DFT results

PBEsol run on B3 BeTe finished: formation energy = -0.4 eV per atom
PBEsol+U run on spinel CdCr2Se4 [Fd-3m] (remark: on the crystal relaxed again in that, with a U of 2.8 eV on Cr) finished: static dielectric constant = 14 [experiment: static permittivity = 14.9 (spinel, 80 K)]
r2SCANh run on Nd3Ga3Ge2O10S3 [P-62c], at the r2SCAN geometry (remark: 4f levels left out) finished: calculated band gap = 4.5 eV
r²SCAN run on KNb3O8 [Cmcm] finished: calculated band gap = 3.1 eV [experiment: optical gap = 3.7 eV (at an unstated temperature, on a powder)]
HSEsol run on V5Ge3 [I4/mcm] finished: formation energy = -0.6 eV per atom [experiment: formation enthalpy = -331.8 kJ/mol (tetragonal, 298 K)]
LDA run on NaCl-type NaI finished: TO phonon at Γ = 131 cm⁻¹ [experiment: zone-centre TO phonon = 117 cm⁻¹ (infrared reflectivity oscillator fit)]
revPBE+D3 run on MnSiO3 [P21/c] (remark: D3 may have made this false) finished: isotropic shear modulus = 39.0 GPa, isotropic Young's modulus = 100 GPa, isotropic Poisson's ratio = 0.282, elastic constant C11 = 178 GPa, elastic constant C12 = 65.6 GPa, elastic constant C13 = 58.4 GPa
PBE run on CrC6O6 [Pnma] finished: volume = 20 Å³ per atom [experiment: volume = 14.88 Å³/atom (11 K, diffraction)]